Computed values

| compound | space group | system | theory | result | expt. |
|---|---|---|---|---|---|
| trigonal S4Te4V3W | P3m1 | - | rVV10 | lattice constant a 3.379 angstrom; unit cell dimension c 26.54 angstrom | - |
| orthorhombic CdGa2PdSr | Cmme | - | DFT (PBEsol) | lattice constant a 6.230 angstrom; unit-cell parameter b 6.245 angstrom; unit cell dimension c 10.88 angstrom | - |
| hexagonal CoSiTi | P-62m | - | DFT (PBEsol) | lattice constant a 5.956 angstrom; unit cell dimension c 3.681 angstrom; D_calc 5.943 g cm⁻³; mean nearest-neighbour distance 2.390 angstrom; shortest interatomic distance 2.305 angstrom | - |
| rock-salt PbSe | Fm-3m | - | DFT (PBE) | lattice constant a 6.208 angstrom; D_calc 7.944 g cm⁻³; mean nearest-neighbour distance 3.104 angstrom; shortest interatomic distance 3.104 angstrom | a = 6.152 Å (rock-salt), density = 8.15 g/cm³ (cubic) |
| MgCd2ZnS2O2 | Amm2 | P substituting for S (next to 2 Zn), 1 in 8 | DFT (PBE) | lattice constant a 3.786 angstrom; unit-cell parameter b 8.790 angstrom; unit cell dimension c 9.454 angstrom; mean dopant–neighbour distance over the 2 closest atoms 2.334 angstrom; volume change per atom 0.394 % | - |
| trigonal C2SiZr | P3m1 | arsenic at the carbon position (AsC) (site 6 of 6), site fraction 1/18 | DFT (PBEsol) | lattice constant a 3.340 angstrom; unit cell dimension c 16.83 angstrom; mean dopant–neighbour distance over the 3 closest atoms 2.421 angstrom; volume change per atom 3.051 % | - |
| tetragonal ordered CsCl0.5Br0.5 | P4/mmm | +1.2% biaxial strain in the (001) plane | DFT (PBEsol) | lattice constant a 4.203 angstrom; unit cell dimension c 8.277 angstrom | - |
| orthorhombic MoSi6W2 | C222 | vanadium at the molybdenum position, site fraction 1/4 | r2SCAN meta-GGA | lattice constant a 4.584 angstrom; unit-cell parameter b 7.950 angstrom; unit cell dimension c 6.557 angstrom; mean dopant–neighbour distance over the 10 closest atoms 2.576 angstrom; volume change per atom -0.511 % | - |
| Fe5Co2Ni3 | P2/m | - | DFT (PBEsol) | lattice constant a 4.298 angstrom; unit-cell parameter b 2.472 angstrom; unit cell dimension c 10.24 angstrom; D_calc 8.836 g cm⁻³; mean nearest-neighbour distance 2.472 angstrom; lattice angle β of the conventional cell 97.99 deg | - |
| Heusler TiCo2Sn | Fm-3m | - | DFT (PBEsol) | lattice constant a 6.004 angstrom | a = 6.073 Å (298 K) |
| NiCo2S4 | I41/amd | Pt substituting for Ni, 1 in 4 | DFT (PBEsol) | lattice constant a 6.544 angstrom; unit cell dimension c 9.255 angstrom; mean dopant–neighbour distance over the 4 closest atoms 2.257 angstrom; volume change per atom 1.924 % | - |
| orthorhombic CNNbTa | Pmm2 | oxygen at the carbon position (OC) (next to 2 Nb and 4 Ta), site fraction 1/8 | r2SCAN meta-GGA | lattice constant a 2.873 angstrom; unit-cell parameter b 2.989 angstrom; unit cell dimension c 10.34 angstrom; mean dopant–neighbour distance over the 6 closest atoms 2.272 angstrom; volume change per atom -0.318 % | - |
| Al3As2P | P3m1 | - | r2SCAN meta-GGA | lattice constant a 3.966 angstrom; unit cell dimension c 9.711 angstrom | - |
| cubic BaZrO3 | Pm-3m | Hf substituting for Zr, 1 in 7 | DFT-LDA | lattice constant a 4.156 angstrom; mean dopant–neighbour distance over the 6 closest atoms 2.063 angstrom; volume change per atom -0.351 % | - |
| tetragonal NiZr2 | I4/mcm | +1.2% biaxial strain in the (001) plane | DFT-LDA | lattice constant a 6.444 angstrom; unit cell dimension c 5.025 angstrom | unstrained NiZr2 (I4/mcm): a = 6.509, c = 5.259 Å (303 K, powder XRD) |
| tetragonal ordered KTa0.5Nb0.5O3 | P4mm | ruthenium at the tantalum position (RuTa), site fraction 1/4 | DFT (PBE) | lattice constant a 4.003 angstrom; unit cell dimension c 8.156 angstrom; mean dopant–neighbour distance over the 6 closest atoms 1.995 angstrom; volume change per atom -1.166 % | - |